Calculated properties

With HSE, we obtain for HgZnTe2 (P-4m2) a calculated minimum direct band gap of 0.901 eV.
With HSE, we obtain for InK2F5 (P4/mmm) a lowest optical-branch frequency at the BZ center (negative for an imaginary mode) of -76.18 cm-1.
Calculations on CdCaO2 (P4/mmm) with vdW-DF-cx yield a calculated minimum direct band gap of 1.197 eV. When Cd0.5Ca0.5O (alloy, Fm-3m) is measured, the optical gap is 2.83 eV.
With Hartree-Fock, we obtain for Al3P2As (I-4m2) (under biaxial strain of +1.5% in the (001) plane, other dimensions fixed) an E(ε) − E(0) of 5.293 meV atom⁻¹ and an average in-plane stress (tensile positive) of 2.958 GPa.